Simulation summary

In experiments on AgGaO2 (β, cristobalite structure, Pna21), the band gap is 2.18 eV.
Q: What does HSE06 give for α-AgGaO2?
A: The calculated lowest direct bandgap is 3.47 eV.

Task: estimate the r²SCAN result for the iron chromium sulfide FeCr3S6 in P-1.
Answer: mass density 3.71 g cm⁻³, formation energy with respect to competing phases 44 meV/atom and cohesive energy 4.17 eV atom⁻¹

Task: estimate the r²SCAN+D3 result for the sodium lithium vanadium oxide Na2LiVO4 in I-42m.
Answer: E_form -2.4 eV atom⁻¹

Q: What does GGA-PBE give for Sc2Sb in P4/nmm?
A: The largest site-resolved magnetic moment is 0.25 μB, the J_s is 0.05 T, the modulus of the electron spin polarization P(E_F) is 14 % and the energy of the lowest non-ferromagnetic order relative to the ferromagnetic state is 1 meV per magnetic atom.

Q: What does r²SCAN+rVV10 give for HgBO2 in Cmce?
A: The mass density is 7.75 g cm⁻³ and the cohesive energy is 4.92 eV atom⁻¹.

Task: estimate the GGA-PBE result for InPO3 in P-43m.
Answer: average volume per atom 29 A^3/atom

Q: What does r²SCAN give for the holmium palladium silicide HoPd2Si2 in I4/mmm?
A: The E_form is -1.0 eV atom⁻¹.

Q: What does GGA-PBE give for cubic Laves phase EuIr2?
A: The E_form is -0.5 eV atom⁻¹.

Task: estimate the r²SCAN+rVV10 result for the lithium manganese sulfide LiMnS2 in Pnnm.
Answer: spin polarisation of the current along its most favourable direction 0.0 %, max. AM spin splitting 0.00 eV, average altermagnetic spin splitting 0.000 eV and energy of the lowest non-altermagnetic order relative to the lowest altermagnetic order -85.1 meV per magnetic atom

Q: What does GGA-PBE give for matteuccite (NaHSO4·H2O)?
A: The calculated band gap is 5.3 eV.

Task: estimate the r²SCAN result for the magnesium tantalum nitride Mg2TaN3 in Cmc21.
Answer: mass density 5.70 g cm⁻³, formation energy with respect to competing phases 51 meV/atom and cohesive energy 5.56 eV atom⁻¹

Task: estimate the r²SCAN result for the Pt-Cu-Al compound Pt4Cu3Al in I4/mmm.
Answer: calculated band gap 0.0 eV

Task: estimate the r²SCAN+U result for the sodium manganese oxide NaMn23O48 in Cmmm (remark: the magnetic order is undecided).
Answer: total magnetic moment per atom 0.0 μB/atom

As measured, KN3 (I4/mcm) has a highest zone-centre phonon of 2030 cm⁻¹ (powder, IR spectroscopy).
Task: estimate the r²SCAN result for the potassium nitride KN3 in C2/m (remark: without LO-TO splitting).
Answer: maximum zone-center phonon frequency (no LO-TO splitting) 2147 cm^-1

Q: What does r²SCAN+rVV10 give for AgBi2Se3Cl in P21/m?
A: The E_form is -0.5 eV atom⁻¹.

Q: What does r²SCAN+D4 give for BPH3F5 in P21/m?
A: The E_form is -1.9 eV atom⁻¹.